## KRa2LaO4 [Cmmm]
r2SCAN results
computed least direct gap: 2.96 eV

## Tb3ONSe2 [C2/m, no. 12]
r2SCAN results
formation energy: -2.6 eV/atom

## LaAcO2Te [P4/mmm, no. 123], temperature: 300
r2SCAN results
lattice thermal conductivity in its best direction at 300 K by the Boltzmann equation in r2SCAN: 8.53 W/(m K)
lattice thermal conductivity in r2SCAN at 300 K in the worst direction: 1.97 W/(m K)
ratio of the lattice thermal conductivity in r2SCAN at 300 K in the best direction to that in the worst: 4.3
mean lattice thermal conductivity with one isotope of each element at 300 K by the Boltzmann equation in r2SCAN: 6.46 W/(m K)
mean width of the phonons, as a share of their frequency, in r2SCAN at 300 K: 1.5 %
share of the lattice thermal conductivity that is tunnelling between modes at 300 K by the Boltzmann equation in r2SCAN: 3 %

## 2H delafossite copper(I) chromite
r²SCAN+U results
formation energy: -1.7 eV/atom
experiment: CuCrO2 (delafossite 3R, R-3m): formation enthalpy -670.8 kJ/mol (powder, 298 K, third-law analysis of literature emf data with measured heat capacity)

## K2Mo3S3 [P-6m2, no. 187]
r²SCAN+rVV10, from the Fermi surface results
mean plasma frequency: 2.37 eV

## NiRu2Be2Ge [P-3m1, no. 164]
r2SCAN results
resistivity at 300 K of a square wire 8 nm wide in r2SCAN: 19.3 μΩ cm

## KSnBr2F [Imm2, no. 44]
HSE06 results
computed least direct gap: 3.99 eV

## KBa2NH2 [P-3m1, no. 164]
r²SCAN+D3 results
magnetic moment: 0.0 μB/atom